Simulation summary

NiP (space group No. 61) (compare: mixture) was studied in GGA-PBEsol, where its V_0 (PBEsol) equals 12.25 Å³ per atom and its E_form at the PBEsol level equals -0.534 eV per atom. In experiments on NiP (Pbca), the volume is 12.72 Å³/atom (diffraction).

V₆Sc₉C₁₄ (space group No. 12) (compare: mixture) was studied in GGA-PBEsol, where its V_0 (PBEsol) equals 11.18 Å³ per atom and its E_form at the PBEsol level equals -0.597 eV per atom.

Within GGA-PBEsol, Ru₄Pb₄O₁₃ (space group No. 216) (compare: elements) is found to have a V_0 (PBEsol) of 12.65 Å³ per atom, an E_form at the PBEsol level of -1.169 eV per atom and a maximum local magnetic moment (PBEsol) of 0.00 μ_B.

Within GGA-PBEsol, Zn₈Au₂₄Th₄Ba₁₁Cs (space group No. 191) (compare: mixture) is found to have a V_0 (PBEsol) of 26.00 Å³ per atom and an E_form at the PBEsol level of -0.582 eV per atom.

Al₃Pa (space group No. 221) (compare: structure) was studied in GGA-PBEsol, where its V_0 (PBEsol) equals 19.45 Å³ per atom and its E_form at the PBEsol level equals -0.219 eV per atom.

Within GGA-PBEsol, GaFe₂B₂ (space group No. 65) (compare: mixture) is found to have a V_0 (PBEsol) of 8.96 Å³ per atom, an E_form at the PBEsol level of -0.296 eV per atom and a maximum local magnetic moment (PBEsol) of 1.20 μ_B.

Within GGA-PBEsol, MgGeB₂O₆ (space group No. 148) (compare: mixture) is found to have a V_0 (PBEsol) of 8.75 Å³ per atom and an E_form at the PBEsol level of -2.353 eV per atom.

V₅S₈ (space group No. 12) (compare: elements) was studied in GGA-PBEsol, where its V_0 (PBEsol) equals 15.45 Å³ per atom, its E_form at the PBEsol level equals -1.051 eV per atom and its maximum local magnetic moment (PBEsol) equals 1.24 μ_B.

B2 PdLi (compare: elements) was studied in GGA-PBEsol, where its V_0 (PBEsol) equals 12.69 Å³ per atom and its E_form at the PBEsol level equals -0.360 eV per atom. Experimentally, PdLi (Pm-3m) has a volume of 13.31 Å³/atom (diffraction).

Within GGA-PBEsol, HfIn₄Lu₁₅N₂₀ (space group No. 160) (compare: mixture) is found to have a V_0 (PBEsol) of 12.81 Å³ per atom and an E_form at the PBEsol level of -1.517 eV per atom.

Within GGA-PBEsol, Ta₂MgO₆ (space group No. 150) (compare: structure) is found to have a V_0 (PBEsol) of 11.47 Å³ per atom and an E_form at the PBEsol level of -2.899 eV per atom. In experiments on Ta2MgO6 (P42/mnm), the volume is 11.38 Å³/atom (diffraction).

Within GGA-PBEsol, AgCu₄Ba (space group No. 65) (compare: mixture) is found to have a V_0 (PBEsol) of 17.17 Å³ per atom and an E_form at the PBEsol level of 0.000 eV per atom.

Within GGA-PBEsol, IrMnHf₂ (space group No. 225) (compare: mixture) is found to have a V_0 (PBEsol) of 16.10 Å³ per atom and an E_form at the PBEsol level of -0.596 eV per atom.

Within GGA-PBEsol, ThNiN₂ (space group No. 140) (compare: mixture) is found to have a V_0 (PBEsol) of 12.43 Å³ per atom and an E_form at the PBEsol level of -1.007 eV per atom.

PbGaTlHf₄N₂ (space group No. 31) (compare: mixture) was studied in GGA-PBEsol, where its V_0 (PBEsol) equals 17.34 Å³ per atom and its E_form at the PBEsol level equals -0.953 eV per atom.